Computed values

r²SCAN run on hexagonal BaVSe3 (remark: has imaginary modes; without LO-TO splitting) finished: highest Γ-point phonon frequency = 327 cm-1
r²SCAN run on Li2TeS3 in P2_1/c, no. 14 (remark: without LO-TO splitting) finished: highest Γ-point phonon frequency = 383 cm-1; vs measured: highest zone-centre phonon 364 cm⁻¹ (powder, FT-Raman spectroscopy)
r²SCAN run on AgZn2GaSe4 in I-42m, no. 121 (remark: without LO-TO splitting) finished: highest Γ-point phonon frequency = 250 cm-1
r²SCAN run on Ba3WO6 in R-3, no. 148 (remark: without LO-TO splitting) finished: highest Γ-point phonon frequency = 767 cm-1
r²SCAN run on fluoborite (Mg3(BO3)F3) (remark: without LO-TO splitting) finished: highest Γ-point phonon frequency = 1354 cm-1
r²SCAN run on SrLa4ON4 in I4/m, no. 87 (remark: has imaginary modes; without LO-TO splitting) finished: highest Γ-point phonon frequency = 402 cm-1
r²SCAN run on Ga5P3Se3 in Pmm2 (remark: without LO-TO splitting) finished: highest Γ-point phonon frequency = 387 cm-1
r²SCAN run on Li2(BH4)(NH2) in R-3 (remark: without LO-TO splitting) finished: highest Γ-point phonon frequency = 3491 cm-1
r²SCAN run on Ba3Pb2(BO3)3Cl in C222_1, no. 20 (remark: without LO-TO splitting) finished: highest Γ-point phonon frequency = 1279 cm-1
r2SCAN+rVV10 run on SnSe2 in Fd-3m, no. 227 (remark: without LO-TO splitting) finished: highest Γ-point phonon frequency = 237 cm-1
r²SCAN run on Ca(BF4)3 in P6_3/m, no. 176 (remark: without LO-TO splitting) finished: highest Γ-point phonon frequency = 1024 cm-1
r2SCAN+U run on Ca2NiPtO6 in P2_1/c, no. 14 (remark: without LO-TO splitting) finished: highest Γ-point phonon frequency = 608 cm-1
r2SCAN+U run on GdCrTeO6 in P-31c (remark: without LO-TO splitting) finished: highest Γ-point phonon frequency = 738 cm-1
r²SCAN run on CuAuS in Cmcm, no. 63 (remark: without LO-TO splitting) finished: highest Γ-point phonon frequency = 395 cm-1
r²SCAN run on CaMgNiH4 in P2_13, no. 198 (remark: without LO-TO splitting) finished: highest Γ-point phonon frequency = 1670 cm-1
r2SCAN+U run on Cr2UO6 in P-31m, no. 162 (remark: without LO-TO splitting) finished: highest Γ-point phonon frequency = 728 cm-1